Calculated properties

Within hybrid DFT (HSE06), HgZn3O4 in Pmn21 is found to have a calculated minimum direct energy gap of 1.23 eV and a bandgap calculated with spin–orbit coupling (SOC) of 1.22 eV.

Mg3MoO6 in R3 was studied in an independent-particle absorption spectrum (r²SCAN, shifted to HSE06's gap), where its Abbe number V_d equals 16.6, its long-wavelength birefringence in the independent-particle approximation equals 0.025, its difference in optical absorption threshold between polarizations equals 0.03 eV, its static refractive index in the independent-particle approximation equals 2.11, its ion-clamped dielectric constant within the independent-particle approximation (IPA) equals 4.47 and its photovoltaic efficiency limit for an absorber thickness of 50 nm equals 0.0 %.

TlCrSnS4 in Pm was studied in r²SCAN+rVV10, where its ρ_calc equals 4.93 g/cm3, its energy above the convex hull of competing phases equals -7 meV atom⁻¹ and its E_coh per atom equals 3.86 eV per atom.

BaAlBO4 in R3 was studied in hybrid DFT (HSE06) (remark: without LO-TO splitting), where its highest optical phonon frequency at Γ equals 1001 cm^-1.

the In2TeS2(211) surface in I4_1md was studied in r²SCAN+rVV10 (remark: may be polar), where its surface energy σ equals 0.60 J/m^2.

The (01-15) surface of BiSc3Te2 in R-3m was studied in DFT (r2SCAN), where its electron work function equals 2.94 eV.

Sr6BiO8 in Fm-3m was studied in DFT (r2SCAN), where its polarization contrast in reflectance at 633 nm equals 0 points, its avg. imaginary dielectric constant from band-to-band transitions (800–2500 nm) equals 0.0, its ⟨σ_abs⟩/V over the 700–1350 nm band for a small sphere in H₂O equals 0.237 μm² per μm³ and its ⟨σ_abs⟩/V over the 400–700 nm band for a small sphere in H₂O equals 2.7 μm² per μm³.

Within Boltzmann equation in r²SCAN+rVV10, Ga4SnSb2Te in I-42m is found to have a ratio of coherence conductivity κ_c to total lattice thermal conductivity κ_L at 300 K (BTE with the r2SCAN functional) of 1.08 %, a lattice thermal conductivity anisotropy ratio κ_max/κ_min at 300 K (BTE, r2SCAN) of 1.10, a lowest principal lattice thermal conductivity at 300 K from the phonon Boltzmann equation with r2SCAN force constants of 13.46 W/m-K, a r2SCAN+vdW average phonon linewidth-to-frequency ratio at 300 K of 0.8 % and a mean κ_lat at T = 300 K obtained by solving the phonon Boltzmann equation with r2SCAN force constants of 14.34 W/m-K.

MgHg2Te3 in Imm2 was studied in hybrid DFT (HSE06), where its calculated minimum direct energy gap equals 0.94 eV and its bandgap calculated with spin–orbit coupling (SOC) equals 0.66 eV.

the SrNiIn4(110) surface in Cmcm (ISPIN = 1) was studied in DFT (r2SCAN), where its electron work function equals 3.48 eV.

Within Boltzmann equation in r²SCAN+U, orthorhombic holmium orthoferrite is found to have a relative contribution of phonon coherences to the lattice thermal conductivity at 300 K (BTE, r2SCAN+U) of 8.73 % and a r2SCAN+U average phonon linewidth-to-frequency ratio at 300 K of 2.5 %.

Within r²SCAN+rVV10 with independent particles and HSE06's gap, at long wavelengths, AgAlTe2 (silver aluminum telluride) in I-42d is found to have a long-wavelength birefringence in the independent-particle approximation of 0.032 and a static refractive index in the independent-particle approximation of 2.73.

the KSr2BiO5(011) surface in Immm was studied in DFT (r2SCAN), where its surface energy σ equals 0.66 J/m^2.

MnNb2O6 in Pbcn was studied in r²SCAN+U, where its bulk modulus B equals 147 GPa.

Cu2CdSnSe3S in Cm (temperature: 300, mass of: S, mass: 79.0) was studied in Boltzmann equation in r²SCAN, with S's mass set to 79, where its average frequency-normalised phonon broadening at 300 K from Boltzmann transport in r2SCAN with a modified mass for one element equals 4.33 %, its off-diagonal share of the phonon thermal conductivity at 300 K from r2SCAN Boltzmann transport with one atomic species assigned a different mass equals 2.65 %, its r2SCAN BTE 4ph share of heat-carrying phonon scattering at T = 300 K with mass substitution on one element equals 16.9 % and its phonon mean free path at 50% cumulative lattice thermal conductivity at 300 K (BTE, r2SCAN, one element's mass changed) equals 168.3 nm.

Within r²SCAN+rVV10, the MgPb2Bi2(011) surface in Cmc2_1 is found to have a surface energy σ of 0.45 J/m^2.

cubic Laves phase CaPt2 was studied in anisotropic Eliashberg theory in r²SCAN, where its superconducting transition temperature from anisotropic Eliashberg theory with the r2SCAN functional equals 0.9 K.

Cd2AsI in Pna2_1 (temperature: 300) was studied in DFT-PBEsol, where its largest eigenvalue of the κ_l tensor at 300 K (Peierls–Boltzmann equation, DFT-PBEsol) equals 0.53 W/m-K, its average lattice thermal conductivity of the isotopically pure crystal at 300 K (BTE, PBEsol) equals 0.50 W/m-K, its four-phonon scattering fraction for heat-carrying phonons at 300 K (BTE, PBEsol) equals 32.4 %, its MFP above which phonons contribute half of κ_L at 300 K from the Boltzmann transport equation with PBEsol equals 15.8 nm, its κ_lat (a axis, 300 K, PBEsol BTE) equals 0.43 W/m-K and its κ_L along b at 300 K (BTE, PBEsol) equals 0.53 W/m-K.

Within DFT (r2SCAN), HfSnO4 in Cmmm is found to have an ε_elec from r2SCAN of 4.17.

Lu4Hf3O12 in P-1 was studied in DFT (r2SCAN), where its mean atomic volume equals 12.6 Å³ per atom.

Ag4CdGe2S7 in Cc was studied in r²SCAN+rVV10, where its mean atomic volume equals 22.2 Å³ per atom. In experiments on it, the volume is 22.37 Å³/atom (diffraction).

CsMg4Sb2P in P4/mmm was studied in r²SCAN+rVV10, where its mean atomic volume equals 29.0 Å³ per atom.

Within DFT (r2SCAN), TiTaMo in P4/nmm (remark: the magnetic order is undecided) is found to have a maximum local magnetic moment of 0.31 Bohr magnetons, a magnetic polarization J of 0.00 T, an absolute spin polarisation at the Fermi level of 0.00 % and a magnetic energy difference ΔE = E_other − E_FM (lowest-energy other order) of -3 meV per magnetic atom.

Sc3AsTe2 in C2/c was studied in isotropic Eliashberg theory in r²SCAN, where its superconducting critical temperature T_c from the isotropic Eliashberg equations equals 0.0 K.